Calculated properties

Formula; Symmetry; System; experiment; Theory; Remark; Bulk modulus K [GPa]
germanium disulfide; P4₂/nmc, tetragonal; -; GeS2 (amorphous): bulk modulus 13.5 GPa; DFT (LDA); -; 41
Np; Pnma; -; bulk modulus 118 GPa (295 K, energy-dispersive X-ray diffraction in a diamond anvil cell to 52 GPa); CHGNet 0.3.0 (machine-learned potential); -; 203
ordered Cd₀.₇₅Hg₀.₂₅Se; R3m, rhombohedral; -; -; PET-MAD-S 1.6 (machine-learned potential); -; 48
Rb₂Na₂Li₂SbP; Pm, monoclinic; -; -; PET-MAD-S 1.6+D3(BJ) (machine-learned potential); -; 17
titanium indium tin carbide (Ti₄InSnC₂); P6̄m2, hexagonal; -; -; DFT-r2SCAN; -; 142
intermetallic MoCo; Pm3̄m, cubic; -; -; DFT-r2SCAN; not the ground state; 238
intermetallic NiCu₆Al₇; P2/m, monoclinic; -; -; DFT-r2SCAN; -; 141
Al5N3As2; C2; -; -; DFT-r2SCAN; -; 135
iridium silicide (Ir₈Si); I4/mmm, tetragonal; at the lattice parameters of Ni₈Si; -; DFT-r2SCAN; -; 1217
intermetallic Ta₈Ni₃Pt; I4/m, tetragonal; -; -; PET-OMat-S (machine-learned potential); -; 212
WV2C; Cmcm; -; -; MACE-MPA-0 (machine-learned potential); -; 270
NbMoWPt₂Si₆; P1, triclinic; P1 atomic arrangement with 100% mixed pairs; -; PET-MAD-S 1.6 (machine-learned potential); -; 177
AuCu3; Pmm2; -; AuCu3 (Pm-3m): bulk modulus 152 GPa; DFT-PBEsol; -; 166
BaCuZnAl; R3m; -; -; SevenNet-0 (machine-learned potential); -; 42
cesium potassium fluoride (CsK₂F₃); P3̄m1, trigonal; -; -; PET-MAD-S 1.6+D3(BJ) (machine-learned potential); -; 33
copper indium chloride (CuInCl₄); C2/m, monoclinic; -; -; optB88-vdW; -; 25